DFT results

CaGe3S4 (space group Pm), +1.2% biaxial strain in the (010) plane by BEEF-vdW -> cell volume per atom 23.3 Å³/atom
NiPt$_3$Al$_8$ (space group Pm$\bar{3}$m, no. 221) by MS-B86bl -> cell volume per atom 16.7 Å³/atom
RhSn2 (space group Fm-3m) by hybrid DFT (HSE06) -> cell volume per atom 21.0 Å³/atom [experiment: RhSn2 (I4/mcm): volume = 19.25 Å³/atom (diffraction)]
LiAlS2 (space group R-3m) by hybrid DFT (HSE06) -> cell volume per atom 15.7 Å³/atom
Ga2AlBSb4 (space group P-42m) by PET-OMat-S (machine-learned potential) -> cell volume per atom 26.9 Å³/atom
HfScAu$_8$Zn$_2$ (space group P$\bar{1}$, no. 2), at p = 4.5 GPa by DFT (r2SCAN) -> cell volume per atom 16.9 Å³/atom
HfAlB4 (space group P6/mmm), 1 + 1 superlattice by r2SCAN+SOC -> cell volume per atom 9.2 Å³/atom
BaWS4 (space group I41/a) by r2SCAN+SOC -> cell volume per atom 28.8 Å³/atom